First-principles data

We ran hybrid DFT (HSE06) on Hf3Ti3GeSi2 [P-62m] and found that its bulk modulus is 153 GPa.

When PdFeCl$_4$ [I$\bar{4}$, #82] (↑↓↑↓ spin order) is calculated with hybrid DFT (HSE06), the net magnetic moment is 0.00 μB/atom.

We ran r²SCAN+rVV10 on TaMoW$_6$ [Cmmm, #65] (remark: doubtful) and found that its density of states within about 0.2 eV of the Fermi level is 0.369 states/eV per atom.

When Pd$_3$Cu$_2$ [R$\bar{3}$m, #166] is calculated with DFT (r2SCAN), the volume is 13.7 Å³/atom.

We ran DFT (LDA) on Cu$_3$Se$_2$ [R32, #155] (+2.4% isotropic strain within the (0001) plane) and found that its density of states within about 0.2 eV of the Fermi level is 0.730 states/eV per atom.

When potassium tetratitanate [C2/m, #12] (uniaxially strained by +2.4% along [010]) is calculated with hybrid DFT (HSE06), the volume is 13.5 Å³/atom.

We ran WC on ZrAuSn [Pnma, #62] and found that its calculated band gap is 0.00 eV.

We ran HISS on MoAgCl6 [R-3] (+2% uniaxial strain along [1-100], other dimensions held) and found that its largest spin moment on one atom is 0.805 μB.

When Mg$_4$WTe$_3$O$_{16}$ [C2, #5] (-2% isotropic strain within the (001) plane) is calculated with DFT (PBEsol), the mean electron effective mass is 0.50 m_e.

When Sc$_2$Ag$_2$Cu$_2$InSn [P$\bar{4}$m2, #115] is calculated with hybrid DFT (HSE06), the formation energy is -0.35 eV/atom.

We ran HSE12s on BeCu2GeS4 [I-4] and found that its calculated band gap is 2.61 eV.

We ran SOGGA11 on Ag$_6$ZnGa [P$\bar{6}$m2, #187] and found that its density of states within about 0.2 eV of the Fermi level is 0.342 states/eV per atom.

When Ga$_2$STe$_2$ [Imm2, #44] (+0.75% isotropic strain within the (100) plane) is calculated with DFT (LDA), the mean electron effective mass is 0.15 m_e.

Experiment gives CaF2 (Fm-3m) a smallest direct gap of 12.1 eV (far-UV reflectance). We ran mBJ on calcium difluoride [Fm$\bar{3}$m, #225] and found that its calculated smallest direct gap is 10.23 eV.

We ran hybrid DFT (HSE06) on Ba4Pd4Li3AuZn4 [R3m] and found that its formation energy is -0.51 eV/atom.

We ran optPBE-vdW on TiBi$_2$RuO$_6$ [R3, #146] (remark: doubtful) and found that its hole mass (harmonic mean over directions) is 2.046 m_e.

We ran DFT (PBEsol) on Zr2IrCo [R-3m] (on the lattice of Ti2IrCo) and found that its mean distance to the nearest neighbour is 2.617 Å and its mean distance from the Zr site to its 8 nearest neighbours is 2.618 Å.

When CrIr$_3$ [P6$_3$/mmc, #194] (uniaxially strained by +1.5% along [0001]) is calculated with MVS, the density of states within about 0.2 eV of the Fermi level is 0.789 states/eV per atom, the spin polarisation near the Fermi level is 27.16 % and the largest spin moment on one atom is 2.353 μB.

When RbBrF [I4/mmm, #139] (constrained to the RbClF lattice) is calculated with hybrid DFT (HSE06), the mean distance to the nearest neighbour is 2.476 Å and the mean distance from the Br site to its 2 nearest neighbours is 2.378 Å.

We ran hybrid DFT (HSE06) on Pd$_3$Ag$_2$ [P4/mmm, #123] (+1% isotropic strain within the (001) plane) and found that its calculated band gap is 0.00 eV.

When Na$_2$Mg$_2$AsP [P$\bar{4}$m2, #115] (constrained to the Na$_2$Cd$_2$AsP lattice) is calculated with vdW-DF-C09, the hole mass (harmonic mean over directions) is 0.284 m_e.

When LiSeAsS [Cm, #8] (-1% isotropic strain within the (100) plane) is calculated with SCAN, the volume is 20.2 Å³/atom.

When CuIn$_5$S$_4$Se$_4$ [P$\bar{4}$2m, #111] is calculated with OFR2 (remark: doubtful), the hole mass (harmonic mean over directions) is 0.443 m_e.

When Pb$_2$AlNbO$_6$ [Fm$\bar{3}$m, #225] is calculated with WC, the hole mass (harmonic mean over directions) is 0.422 m_e.